Calculated properties

IrInS (Pmn21) | GGA-PBEsol (remark: doubtful) | static dielectric constant κ: 32
monoclinic ordered Mg0.5Hg0.25Zn0.25Te0.75S0.25 (#8) | r²SCAN | static dielectric constant κ: 11
rhombohedral LiAgCaPbBr6 (#146) | GGA-PBEsol | static dielectric constant κ: 11
orthorhombic ordered Mg0.25Zn0.75S0.5Te0.5 (#38) | GGA-PBEsol (remark: doubtful) | static dielectric constant κ: 10
trigonal SrMg5Sb4 (#164) | GGA-PBEsol (remark: doubtful) | static dielectric constant κ: 22
zinc-blende silicon carbide, [110], [001] shear strain component = +0.75% | r²SCAN | static dielectric constant κ: 10 [lab value: unstrained SiC (3C, F-43m): static permittivity = 10]
LaGaF6 (R-3) | GGA-PBEsol | static dielectric constant κ: 7
rhombohedral ZnIn2HfO6 (#146), constrained to the ZnIn2GeO6 lattice | r²SCAN | static dielectric constant κ: 13
tetragonal BeMgSn2P4 (#121) | GGA-PBEsol (remark: doubtful) | static dielectric constant κ: 14
tetragonal ordered BaSe0.75Te0.25 (#139), [110] axis strained uniaxially by +1% | r²SCAN | static dielectric constant κ: 13
RbIO3 (Pmn21) | GGA-PBEsol | static dielectric constant κ: 9
rhombohedral SbInS3 (#161) | r²SCAN | static dielectric constant κ: 22
spinel zinc gallate (#227), [111] axis strained uniaxially by -1.5% | r²SCAN | static dielectric constant κ: 10 [lab value: ZnGa2O4 (spinel, Fd-3m): static permittivity = 9.8 (at 9 GHz, depends on ceramic density)]
rhombohedral AcKSe2 (#166), biaxially strained by -1% in the (0001) plane | GGA-PBEsol | static dielectric constant κ: 12
Li2Al2Te3Se (C2) | GGA-PBEsol | static dielectric constant κ: 8
chalcopyrite silver aluminium sulfide, uniaxial ε_[001] = +2%, ε_⊥ = 0 | r²SCAN | static dielectric constant κ: 8
rhombohedral CaIn2PbBr6 (#146), uniaxial ε_[0001] = +3%, ε_⊥ = 0 | GGA-PBEsol | static dielectric constant κ: 15
M'-LuTaO4 (P2/c), +1.2% biaxial strain in the (100) plane | GGA-PBEsol | static dielectric constant κ: 20 [lab value: unstrained LuTaO4 (M'-type fergusonite, P2/a, P2/c): static permittivity = 16.2 (ceramic, 300 K, infrared reflectivity fit)]
Cs2SrZn2Se2S2 (C2/m) | GGA-PBEsol | static dielectric constant κ: 10
monoclinic BaSrBi2S5 (#8), [100], [010] shear strain component = +1.2% | r²SCAN | static dielectric constant κ: 52
rhombohedral RbInO2 (#166) | GGA-PBEsol | static dielectric constant κ: 11
Na2La4Ta2S11O (P1), at 3 GPa | GGA-PBEsol | static dielectric constant κ: 27
cubic magnesium oxide (MgO) (#225), [001], [110] shear strain component = +1.5% | r²SCAN | static dielectric constant κ: 10 [lab value: unstrained MgO (Fm-3m): static permittivity = 9.6 (298 K, dc)]
delafossite ScCuO2 (#166), [1-100] axis strained uniaxially by -1.6% | GGA-PBEsol | static dielectric constant κ: 13